Compound & Symmetry & experimental value & Functional & Result \\
\hline
beta-nickel monoaluminide & - & C44 112.1 GPa (B2), Poisson's ratio 0.307 & RPBE & single-crystal elastic constant C44 113.4 GPa; Poisson's ratio (Hill) 0.301; polycrystalline P-wave velocity 6.400 km s⁻¹; polycrystalline transverse sound velocity 3.412 km s⁻¹; θ$_{D}$ from the mean sound velocity 490.4 K \\
ScInN2 & R-3m & - & PET-OMAD-S+D3(BJ) (machine-learned potential) & single-crystal elastic constant C44 94.28 GPa; Poisson's ratio (Hill) 0.261; polycrystalline P-wave velocity 7.248 km s⁻¹; polycrystalline transverse sound velocity 4.120 km s⁻¹; θ$_{D}$ from the mean sound velocity 603.1 K \\
InB$_{4}$N$_{4}$P & R3m, no. 160 & - & PET-OMat-S (machine-learned potential) & single-crystal elastic constant C44 4.96 GPa \\
tantalum monocarbide & F-43m, no. 216 & - & PBEsol & single-crystal elastic constant C44 88.14 GPa \\
Mg2GeSiO6 & R3 & - & rigid-ion Morse (force field) & single-crystal elastic constant C44 63.84 GPa; Poisson's ratio (Hill) 0.302; polycrystalline P-wave velocity 8.564 km s⁻¹; polycrystalline transverse sound velocity 4.559 km s⁻¹; θ$_{D}$ from the mean sound velocity 714.0 K \\
Mg$_{4}$TiSiO$_{8}$ & F-43m, no. 216 & - & PBEsol & single-crystal elastic constant C44 102.9 GPa; Poisson's ratio (Hill) 0.267; polycrystalline P-wave velocity 9.101 km s⁻¹; polycrystalline transverse sound velocity 5.134 km s⁻¹; θ$_{D}$ from the mean sound velocity 789.8 K \\
K$_{2}$PtC$_{2}$ & P-3m1, no. 164 & - & SevenNet-0 (machine-learned potential) & single-crystal elastic constant C44 5.34 GPa; Poisson's ratio (Hill) 0.305 \\
MoCo$_{3}$Ge$_{4}$ & R3, no. 146 & - & MACE-MPA-0 (machine-learned potential) & single-crystal elastic constant C44 79.30 GPa \\
TaVCN & P3m1, no. 156 & - & PET-OMat-S (machine-learned potential) & single-crystal elastic constant C44 144.1 GPa \\
MgCu$_{2}$PbTe$_{4}$ & I-4, no. 82 & - & PET-MAD-S 1.6 (machine-learned potential) & single-crystal elastic constant C44 18.44 GPa; Poisson's ratio (Hill) 0.365; polycrystalline P-wave velocity 3.179 km s⁻¹; polycrystalline transverse sound velocity 1.464 km s⁻¹; θ$_{D}$ from the mean sound velocity 156.3 K \\
Sn3Si5 & R3m & - & PET-MAD-S 1.6 (machine-learned potential) & single-crystal elastic constant C44 31.41 GPa \\
TlPbBr3 & Pm-3m & - & PBEsol & single-crystal elastic constant C44 1.57 GPa; Poisson's ratio (Hill) 0.365 \\